| Formula | Space group | System | Theory | Remark | Result | lab value |
|---|---|---|---|---|---|---|
| Cd4Hg3S6Se | R3m | neutral S vacancy (site 1 of 6), 42-atom cell | hybrid DFT (HSE06) | - | calculated widest gap near the Fermi level 0.769 eV; calculated gap between filled and empty levels 0.769 eV | - |
| V₂OF₄ | P-1, triclinic | Ti substitutional on vanadium (Ti_{V}), 1 in every 8 substituted | DFT (PBEsol) | doubtful: it relaxed to a cell whose proportions differ from the given one's by over 8% | calculated widest gap near the Fermi level 0.224 eV; calculated gap between filled and empty levels 0.224 eV | - |
| chalcopyrite CdGeP₂ | I-42d, tetragonal | Si substitutional on Ge (SiGe), 1 in every 10 substituted | DFT (PBEsol) | - | calculated widest gap near the Fermi level 0.912 eV; calculated gap between filled and empty levels 0.912 eV | undoped CdGeP2 (I-42d): band gap = 1.8 eV |
| LiInP₂O₇ | P2₁, monoclinic | - | DD-r2SCANH | - | calculated widest gap near the Fermi level 8.757 eV; calculated gap between filled and empty levels 8.757 eV | - |
| chalcopyrite CuBSe₂ | - | Ti substitutional on Cu (TiCu), 1 in every 8 substituted | DFT (r2SCAN) | - | calculated widest gap near the Fermi level 0.608 eV; calculated gap between filled and empty levels 0.000 eV | - |
| AuBiO2 | C2/m | neutral Bi vacancy, 32-atom cell | vdW-DF-cx | - | calculated widest gap near the Fermi level 1.205 eV; calculated gap between filled and empty levels 0.000 eV | - |
| Ag₃AsS₄ | Pmn2₁, orthorhombic | - | hybrid DFT (HSE06) | doubtful | calculated widest gap near the Fermi level 1.564 eV | - |
| Ag₂CuPO₄ | P1, triclinic | neutral Ag-site vacancy (VAg) (5-fold site), 32 atoms per supercell | PBEsol0 | doubtful | calculated widest gap near the Fermi level 1.160 eV; calculated gap between filled and empty levels 1.160 eV | - |